Simulation summary

formula, symmetry, system, theory, remark, result, measured
D022 GaMn3, "I4/mmm, No. 139", -, PBEsol, -, mean density of states in a window of roughly ±0.2 eV centred on EF 0.868 states/eV per atom; mean carrier speed at the Fermi energy 2.785 10⁵ m/s; spin polarization near the Fermi level -49.34 %; maximum atom-resolved spin moment 2.496 μB, "ordered moment = 3 μB (powder, for Mn, neutron diffraction)"
PbRu2SrO6, "P4/mmm, No. 123", at a pressure of 2 GPa, PBE, -, mean density of states in a window of roughly ±0.2 eV centred on EF 1.040 states/eV per atom, -
WReO6, P4/mmm, -, r2SCAN, -, mean density of states in a window of roughly ±0.2 eV centred on EF 0.163 states/eV per atom, -
SmSbTe, "P4/nmm, No. 129", sheared by +1.5% between the [110] and [001] axes, WC, -, mean density of states in a window of roughly ±0.2 eV centred on EF 2.691 states/eV per atom; spin polarization near the Fermi level 82.03 %; maximum atom-resolved spin moment 5.455 μB, -
CoOs, "Pm-3m, No. 221", in the unit cell of FeCo, LDA, -, mean density of states in a window of roughly ±0.2 eV centred on EF 1.637 states/eV per atom; mean carrier speed at the Fermi energy 3.079 10⁵ m/s; spin polarization near the Fermi level -43.66 %; maximum atom-resolved spin moment 0.780 μB, -
CoMo2, "I4/mcm, No. 140", -, PBE, -, mean density of states in a window of roughly ±0.2 eV centred on EF 1.054 states/eV per atom, -
Cu3Si, Fm-3m, -, LDA, -, mean density of states in a window of roughly ±0.2 eV centred on EF 0.219 states/eV per atom; mean carrier speed at the Fermi energy 11.15 10⁵ m/s, -
ordered PdSi0.5Ge0.5, "P2_1, No. 4", uniaxial strain ∥ [010]: -1%, vdW-DF-cx, -, mean density of states in a window of roughly ±0.2 eV centred on EF 0.308 states/eV per atom, -
ordered Sn0.125Ge0.875, "R3m, No. 160", (0001)-plane biaxial strain: +3%, PBE, -, "mean density of states in a window of roughly ±0.2 eV centred on EF 0.079 states/eV per atom; strain-induced change in total energy 16.70 meV atom⁻¹; average in-plane normal stress (+ tensile, − compressive) 3.211 GPa", -
Mn2SrAs2, "P-3m1, No. 164", +2% biaxial (0001) strain at constant perpendicular cell length, r2SCAN, not the ground state, mean density of states in a window of roughly ±0.2 eV centred on EF 0.858 states/eV per atom; spin polarization near the Fermi level -36.83 %; maximum atom-resolved spin moment 3.907 μB, "unstrained Mn2SrAs2 (trigonal CaAl2Si2-type, P-3m1): ordered moment = 3.6 μB (for Mn, neutron diffraction)"
VTe2, -, "freestanding sheet, ΔL/L0 = +2.25% along the in-plane direction orthogonal to a shortest lattice vector, other dimensions clamped", PBE, doubtful, mean density of states in a window of roughly ±0.2 eV centred on EF 0.667 states/eV per atom; spin polarization near the Fermi level 32.96 %, -
Ti3VB4, Pm, -, PBE, -, mean density of states in a window of roughly ±0.2 eV centred on EF 0.493 states/eV per atom, -